First-principles data

| Crystal | Space group | Case | Functional | Remark | Theoretical Eg [eV] | experimental value |
|---|---|---|---|---|---|---|
| ZrCu2In | Fm-3m | at 4 GPa | PBEsol | - | 0.0 | - |
| Bi3Sr2 | Immm, no. 71 | in the unit cell of Ba2Bi3 | HSE06 | - | 0.0 | - |
| PdRu7 | Im-3m, no. 229 | in the unit cell of Fe7Pd | HSE06 | - | 0.0 | - |
| Ge3Pb2SeTe4 | Imm2, no. 44 | - | HISS | - | 0.8 | - |
| Mg3NbPt6Ta2 | Cmmm, no. 65 | - | HSE06 | - | 0.0 | - |
| Cu2MgS2Se2Sn | C2, no. 5 | - | r2SCAN | - | 0.4 | - |
| TiZr2 | I4/mmm, no. 139 | in the unit cell of HfZr2 | PBEsol+DMFT | - | 0.0 | - |
| BiLi3Nb2O9 | P-3m1, no. 164 | - | vdW-DF3-opt1 | - | 1.4 | - |
| MgO2Zn | P4/mmm, no. 123 | under uniaxial strain of +0.5% in the [110] direction | GW (G0W0 from r2SCAN) | - | 3.9 | MgO2Zn (alloy, P63mc): band gap 4.5 eV (film) |
| Ru2IrSi3 | P4/mmm | - | TM | - | 0.0 | - |
| CdHfO3 | R3c, no. 161 | - | GW (G0W0 from HSE06) | - | 4.5 | - |
| As2Be2LiNa | P-3m1, no. 164 | - | HSE06 | - | 2.1 | - |
| As3GaIn3N | Amm2, no. 38 | - | PBEsol | - | 0.0 | - |
| CrB-type BTa | - | under uniaxial strain of +0.75% in the [001] direction | r2SCAN | - | 0.0 | unstrained BTa (Cmcm): band gap 0 eV (a metal, no gap) |
| Rb2NbSeI2Br3 | Fmm2 | - | r2SCAN | - | 1.1 | - |
| HgTe | P42/mnm, no. 136 | (001) in-plane biaxial strain of +1.5%, no out-of-plane cell relaxation | HSE06 | - | 0.0 | unstrained HgTe (F-43m): band gap 0 eV (a semimetal, at an unstated temperature) |
| InMo3 | P4/mmm, no. 123 | - | HSE12 | - | 0.0 | - |
| IrNbW2 | P42/mmc, no. 131 | in the unit cell of Ta2NbIr | r2SCAN | - | 0.0 | - |
| RhAu3 | Pm-3m | - | MS2 | - | 0.0 | - |
| Cr2O | P-3m1 | on the lattice of V2O | HISS | - | 0.0 | - |
| Al2Bi5In4P | P3m1, no. 156 | in the unit cell of In4Al2PSb5 | PBE0 | doubtful | 0.2 | - |
| InS | R3m | on the lattice of InSe | r2SCANh | - | 1.3 | unstrained InS (β, orthorhombic, Pnnm): band gap 2.07 eV (indirect) |
| Cd3PbSe4 | R3m, no. 160 | in the unit cell of Cd3HgSe4 | HSE06 | - | 1.5 | - |
| 3R β-CCuNS | R3m, no. 160 | under uniaxial strain of -1% in the [11-20] direction | r2SCAN | - | 2.3 | unstrained CCuNS (beta, hexagonal (rhombohedral), R3m): band gap 3.6 eV (powder, UV-visible absorption) |
| α-AgGaO2 | R-3m, no. 166 | under uniaxial strain of -1% in the [11-20] direction | GW (G0W0 from HSE06) | - | 2.4 | unstrained AgGaO2 (R-3m): optical gap 2.38 eV (optical onset) |
| Rh2Cd3AuZn6 | I4mm | - | vdW-DF-C09 | - | 0.0 | - |
| MnPt5 | P2/m, no. 10 | - | HSEsol | - | 0.0 | - |
| S3Sc2 | Fddd, no. 70 | - | DD-r2SCANH | - | 2.2 | band gap 2.8 eV |
| BeZnS2 | P-4m2 | - | HSE06 | - | 4.1 | - |
| Al2CuV | P4/mmm, no. 123 | - | HSE06 | - | 0.0 | - |
| HHgSbSi | P3m1, no. 156 | - | LDA | doubtful: it relaxed to a cell whose proportions differ from the given one's by over 8% | 0.1 | - |
| Li3CuCl4 | I-42m | - | SOGGA11-X | - | 6.9 | - |